Within PBE, GePd$_{4}$Si in P$\bar{6}$m2 (external pressure of 3 GPa) is found to have a density of states within about 0.2 eV of the Fermi energy of 0.468 states/eV per atom.
Within r2SCAN, GeO$_{4}$Sn in P321 (external pressure of 1 GPa) is found to have a lattice parameter along the a axis of 5.293 Å, a c of 9.854 Å, a density of 3.548 g/cc, a mean NN distance of 1.812 Å, a smallest first-neighbour distance of oxygen of 1.717 Å and a maximum distance from O to its first-shell neighbors of 1.940 Å.
Within PBE, CK$_{2}$SSn$_{2}$ in P3m1 is found to have a formation energy per atom of 0.12 eV atom⁻¹.
Within MACE-MPA-0 (machine-learned potential), W3Ni in Pm-3m is found to have a minimum optical phonon frequency ω$_{min}$ at the Γ point (imaginary modes negative) of 96.00 1/cm.
Co$_{7}$Pd$_{6}$Pt in P4/mmm (external pressure of 4 GPa) was studied in PBEsol, where its volumetric strain equals -1.780 %.
Within GFN1-xTB (tight binding), C$_{5}$GeSi$_{4}$ in Cm (biaxially strained by +4.5% in the (100) plane) is found to have a density of states within about 0.2 eV of the Fermi energy of 0.104 states/eV per atom, a strain energy per atom of 18.96 meV atom⁻¹ and an average in-plane stress (tensile positive) of 4.854 GPa.
S$_{4}$Te$_{4}$V$_{3}$W in P3m1 was studied in r2SCAN+rVV10 (remark: doubtful: it includes the strain energy of another functional's geometry), where its formation energy per atom equals -0.61 eV atom⁻¹.
Within r2SCAN+rVV10, GeHgSb$_{2}$Te$_{5}$ in P3m1 is found to have a theoretical band-gap energy of 0.00 eV.
Ge$_{2}$NOP in Cc (biaxially strained by +3.6% in the (001) plane) was studied in HSE06@PBE, where its theoretical band-gap energy equals 3.01 eV.
Cu$_{2}$InO$_{4}$Sc in C2/m (biaxially strained by -0.75% in the (001) plane) was studied in PBEsol, where its average volume per atom equals 13.0 Å3/atom.
N$_{3}$NaSi$_{2}$ in Cmc2$_{1}$ was studied in PBEsol, where its theoretical band-gap energy equals 4.22 eV.
Within r2SCAN, cinnabar-type mercury telluride (remark: without LO-TO splitting) is found to have a highest Γ-point phonon frequency of 177 1/cm. Experiment gives HgTe (zinc blende, F-43m) a highest zone-centre phonon of 116 cm⁻¹ (film, 1.5 K, resonant Raman scattering).
Within PBEsol, CdMg$_{2}$O$_{3}$ in Immm ((001) in-plane biaxial strain of +3%, no out-of-plane cell relaxation) is found to have an electron effective mass m* of 0.23 m_0.
Al$_{3}$Te$_{4}$ in Fd$\bar{3}$m was studied in PBE+D3, where its average volume per atom equals 28.1 Å3/atom.
Cu$_{4}$ScY$_{3}$ in Im$\bar{3}$m (biaxially strained by +1% in the (111) plane) was studied in r2SCAN, where its density of states within about 0.2 eV of the Fermi energy equals 0.601 states/eV per atom, its strain energy per atom equals 1.733 meV atom⁻¹ and its average in-plane stress (tensile positive) equals 1.383 GPa.
Within r2SCAN, Ge$_{3}$Mo$_{2}$Si in Pm (external pressure of 5 GPa) is found to have an average volume per atom of 14.9 Å3/atom.